Simulation summary

Compound & Symmetry & System & Functional & Remark & Volume [Å³ per atom] & experiment \\
\hline
Ba$_{2}$NbSnO$_{6}$ & P4/mmm & at 5 GPa & r2SCAN meta-GGA & - & 13.7 & - \\
LiLaTi2O6 & I-42m & - & MACE-MPA-0 (machine-learned potential) & - & 11.6 & - \\
GeBiSbSe$_{4}$ & R3m & - & PET-OMat-S (machine-learned potential) & doubtful: it relaxed to a cell whose proportions differ from the given one's by over 8% & 25.8 & - \\
L10 iron platinum & P4/mmm & - & PET-OMat-S (machine-learned potential) & - & 13.0 & volume = 13.80 Å³/atom (diffraction) \\
ordered Hf$_{0.5}$Ti$_{0.5}$C & Cm & - & GGA-PBE & - & 11.4 & - \\
Ga7InN8 & Cmmm & - & GGA-PBE & - & 10.2 & - \\
zinc-blende ZnS & F-43m & - & PBE+D3(BJ) & - & 19.8 & volume = 20.51 Å³/atom (diffraction) \\
SrSiP$_{2}$ & P3m1 & - & r²SCAN+rVV10 & - & 26.1 & - \\
SnSSe & C2/m & - & r²SCAN+rVV10 & - & 24.7 & - \\
Au2Ge & Fd-3m & - & GGA-PBEsol & - & 19.3 & - \\
Ti$_{2}$CN & Pmm2 & under uniaxial strain of +1.6% in the [010] direction & GFN1-xTB (tight binding) & - & 10.3 & - \\
TiTaAlC & P-3m1 & - & r2SCAN meta-GGA & - & 14.1 & - \\
Ta$_{2}$NbN$_{3}$ & R32 & biaxial ε$_{∥}$ = -0.8%, (10$\bar{1}$0) plane & SevenNet-l3i5 (machine-learned potential) & - & 10.9 & - \\
CoNi$_{2}$CuAl$_{4}$ & Pmmm & under uniaxial strain of +1.5% in the [001] direction & GGA-PBEsol & - & 11.9 & - \\
Ir$_{2}$TlSn$_{2}$ & P$\bar{3}$m1 & - & PET-OMat-S (machine-learned potential) & - & 20.9 & - \\
GaAlInP$_{3}$ & Cm & - & GFN1-xTB (tight binding) & - & 23.1 & - \\
ordered Sn$_{0.5}$Ge$_{0.5}$O$_{2}$ & Cmmm & under uniaxial strain of +1.6% in the [100] direction & DFT-LDA & - & 10.6 & - \\
PdAuSn$_{6}$Bi$_{2}$ & P2 & biaxial ε$_{∥}$ = +2.4%, (100) plane & GGA-PBEsol & - & 25.8 & - \\
La$_{2}$ReO$_{5}$ & I4/m & under uniaxial strain of -1.5% in the [110] direction & PET-OMAD-S (machine-learned potential) & - & 15.2 & - \\
RbNaTa$_{2}$O$_{6}$ & P4/mmm & - & GGA-PBE & - & 13.0 & - \\
HfZrTiTe$_{6}$ & P3m1 & biaxial ε$_{∥}$ = +1.5%, (0001) plane & optB88-vdW & - & 31.2 & - \\
W5MoN6 & Imm2 & +3% biaxial strain in the (001) plane & GGA-PBEsol & - & 10.5 & - \\
Co$_{7}$NiSi$_{8}$ & R3 & biaxial ε$_{∥}$ = +1.5%, (0001) plane & GGA-PBEsol & - & 10.8 & - \\
rock-salt germanium selenide & - & - & MS2 & - & 21.6 & GeSe (Pnma): volume = 22.57 Å³/atom (diffraction) \\